CuO (cupric oxide) (#131) was studied in MS1, where its volume per atom equals 11 A^3/atom. Measurements on CuO (C2/c) find a volume of 10.11 Å³/atom (diffraction).

AgScTe$_2$ (#164) was studied in PBEsol, where its volume per atom equals 25 A^3/atom.

Au$_2$Cs$_3$Br (#71) (pressurized to 1 GPa) was studied in r2SCAN, where its volume per atom equals 45 A^3/atom.

Within r2SCAN, SiGe$_2$S$_6$ (#43) is found to have a volume per atom of 27 A^3/atom.

β-Al2TiO5 (Cmcm) (+2% uniaxial strain along [001]) was studied in PBEsol, where its volume per atom equals 10 A^3/atom.

Cu$_3$Ba$_2$S$_5$ (#65) ((001) in-plane biaxial strain of +1%) was studied in HISS (remark: doubtful: it relaxed to a cell whose proportions differ from the given one's by over 8%), where its volume per atom equals 25 A^3/atom.

Within PBEsol, Mo$_4$W$_5$ (#139) (pressurized to 5 GPa) is found to have a volume per atom of 15 A^3/atom.

Within PET-MAD-S 1.6 (machine-learned potential), GaAl$_2$In$_3$Sb$_6$ (#157) is found to have a volume per atom of 32 A^3/atom.

Within SevenNet-0 (machine-learned potential), InKO$_2$ (#194) is found to have a volume per atom of 15 A^3/atom.

ordered NiSn$_{1.25}$Ge$_{0.75}$ (#215) was studied in HSE06, where its volume per atom equals 18 A^3/atom.

Sr$_2$BaH$_3$O$_3$Br$_3$ (#146) was studied in MACE-MPA-0 (machine-learned potential), where its volume per atom equals 21 A^3/atom.

Within HSEsol, Ni$_4$AuPdRh$_2$Ge$_4$ (#107) ((001) in-plane biaxial strain of +1.6%) is found to have a volume per atom of 13 A^3/atom.

ordered AlSb$_{0.6}$As$_{0.4}$ (#8) ((001) in-plane biaxial strain of +1.5%) was studied in SevenNet-0 (machine-learned potential), where its volume per atom equals 28 A^3/atom.

ScSbO$_4$ (#65) (under uniaxial strain of +1.6% in the [010] direction) was studied in PET-OMat-S+D3(BJ) (machine-learned potential), where its volume per atom equals 12 A^3/atom.

Within OFR2, NbO (niobium monoxide) (#221) (under uniaxial strain of -0.5% in the [111] direction) is found to have a volume per atom of 12 A^3/atom. Experimentally, unstrained NbO (Pm-3m) has a volume of 12.44 Å³/atom (diffraction).

Hf$_2$CuAs$_3$ (#115) was studied in rev-vdW-DF2, where its volume per atom equals 18 A^3/atom.

ZnCoMn$_2$ (#99) ((100) in-plane biaxial strain of -1.5%) was studied in r2SCAN, where its volume per atom equals 13 A^3/atom.

ZnCd$_5$SSe$_5$ (#146) ((0001) in-plane biaxial strain of -1%) was studied in PBEsol, where its volume per atom equals 26 A^3/atom.

δ-tungsten mononitride (#187) was studied in SevenNet-0 (machine-learned potential), where its volume per atom equals 10 A^3/atom. In experiments on it, the volume is 10.23 Å³/atom (diffraction).

Within rVV10, Nb$_2$S (#129) is found to have a volume per atom of 18 A^3/atom.

VCuPd2 (F222) was studied in r2SCAN, where its volume per atom equals 14 A^3/atom.

Within HSE06, Ni$_2$TiP$_2$ (#164) is found to have a volume per atom of 13 A^3/atom.

K2AgSb (Cmcm) was studied in vdW-DF-cx, where its volume per atom equals 33 A^3/atom. In experiments on K2AgSb (C2221), the volume is 33.97 Å³/atom (diffraction).

Within PBEsol, ordered CdSe$_{0.6}$Te$_{0.4}$ (#160) (under uniaxial strain of -0.75% in the [0001] direction) is found to have a volume per atom of 30 A^3/atom.

RbKNaP (F-43m) was studied in PBE0, where its volume per atom equals 28 A^3/atom.

Within r2SCAN, ordered Sn$_{0.5}$Ge$_{0.5}$S$_{0.25}$Te$_{0.75}$ (#160) is found to have a volume per atom of 29 A^3/atom.

Rb2Na2HgAs2 (R-3m) was studied in PET-MAD-S 1.6 (machine-learned potential), where its volume per atom equals 36 A^3/atom.

Al2BP2As (P3m1) (-1% biaxial strain in the (10-10) plane) was studied in rMS-RPBEl, where its volume per atom equals 18 A^3/atom.

MnCo (#221) was studied in r2SCAN, where its volume per atom equals 11 A^3/atom.

Sr (strontium) (#225) was studied in PET-OMAD-S (machine-learned potential), where its volume per atom equals 52 A^3/atom. As measured, Sr (Fm-3m) has a volume of 56.32 Å³/atom (diffraction).

Within PBEsol, TlKGe$_2$Br$_6$ (#146) is found to have a volume per atom of 32 A^3/atom.

AuSr$_2$ (#225) was studied in HSE06, where its volume per atom equals 39 A^3/atom.